Computed values

1. Pb7S5SeTe (space group R3m): r²SCAN mean atomic volume 28.1 Å³/atom
2. Ga4Al4P5As3 (space group P3m1): optPBE-vdW ΔHf -0.51 eV/atom
3. Ni3Pd3Sn2 (space group P21/m), +3% shear strain between [001] and [010]: vdW-DF2 density of states within about 0.4 eV of the Fermi energy 0.671 states/eV per atom
4. In5AlAs4Sb2 (space group Pmm2): HSE06 theoretical Eg^dir 0.453 eV
5. LuAu2 (space group P6/mmm): HSE06 density of states within about 0.2 eV of the Fermi energy 0.513 states/eV per atom, average vF 6.873 10⁵ m/s
6. AgCuBi (space group I4/mmm): PBEsol+D3(BJ) density of states within about 0.2 eV of the Fermi energy 0.392 states/eV per atom
7. GdOH (space group R-3m), +1.5% biaxial strain in the (0001) plane: PBEsol+SOC mh* (harmonic average over directions) 0.778 m_e, maximum local spin moment 6.735 Bohr magnetons, magnitude of the largest atomic orbital magnetic moment 0.019 Bohr magnetons
8. In3BNAs3 (space group Cm): r²SCAN (remark: doubtful: the result may have an error that comes from the set-up or the analysis) mean first-shell distance ⟨R⟩ for the In site 2.482 angstrom
9. Fe2In (space group P-3m1), on the lattice of Fe2Al: PET-OMat-S (machine-learned potential) arithmetic mean of the Voigt and Reuss shear moduli 78.39 GPa, E_Hill 216.8 GPa, C11 476.9 GPa, C12 244.0 GPa, C13 203.6 GPa, C33 524.4 GPa
10. Hf3PtS2Se6 (space group P2/m), +1% uniaxial strain along [010], other dimensions held: r2SCAN50 theoretical Eg^dir 3.209 eV
11. LuNi2TaO6 (space group R3): CAM-B3LYP theoretical Eg^dir 8.029 eV, arithmetic mean of the Voigt and Reuss shear moduli 82.98 GPa, E_Hill 216.2 GPa, C11 300.9 GPa, C12 141.2 GPa, C13 123.3 GPa
12. YGa (space group Cmcm), +2% uniaxial strain along [100], other dimensions held: HSE12s density of states within about 0.2 eV of the Fermi energy 0.672 states/eV per atom, average vF 3.263 10⁵ m/s, strain energy per atom 3.509 meV/atom, uniaxial stress (tension positive) 2.284 GPa
13. MnAg3 (space group P4/mmm): r²SCAN density of states within about 0.4 eV of the Fermi energy 0.402 states/eV per atom, maximum local spin moment 4.272 Bohr magnetons
14. CdIn2SiO6 (space group R3): TPSS (remark: doubtful: it includes the strain energy of another functional's geometry) ΔHf -1.77 eV/atom
15. MgHfPb2O6 (space group F-43m): r²SCAN CBM effective mass 0.41 m_e
16. A15 Ta3Au: HSE06 ΔHf -0.05 eV/atom
17. Mo3PtS4Te4 (space group P2/m): r2SCAN+rVV10 theoretical density 6.185 g/cm³, mean nearest-neighbour (NN) spacing 2.516 angstrom, a-axis length 7.387 angstrom, lattice constant b 3.473 angstrom, c-axis length 11.77 angstrom, cell angle beta (conventional cell) 94.42 deg
18. ZnTe (space group Pnma), at 1 GPa: PBEsol mean atomic volume 27.2 Å³/atom; vs measured: ZnTe (F-43m) at ambient pressure: volume 28.08 Å³/atom (diffraction)
19. Mg3Hg2ZnTe6 (space group Cm): PBEsol theoretical E_gap 0.89 eV
20. Fe2InSi (space group P4/mmm): WC density of states within about 0.2 eV of the Fermi energy 0.988 states/eV per atom, average vF 2.462 10⁵ m/s, electron spin polarization in an energy window around EF -50.26 %, maximum local spin moment 0.776 Bohr magnetons
21. TiVMoGa4 (space group I-4m2): PBEsol density of states within about 0.2 eV of the Fermi energy 0.648 states/eV per atom
22. MnPtNi2 (space group P4/mmm), on the lattice of MnPtPd2: LDA magnetic moment per atom 1.27 Bohr magnetons per atom
23. In6Al2Sb3As5 (space group R3m): r²SCAN a-axis length 4.368 angstrom, c-axis length 85.72 angstrom, theoretical density 5.214 g/cm³, mean nearest-neighbour (NN) spacing 2.635 angstrom, min. In–1NN distance 2.634 angstrom, longest In–neighbour distance in the first coordination sphere 2.829 angstrom
24. RuCoSi4 (space group R-3m), at 5 GPa: r²SCAN change in cell volume -2.437 %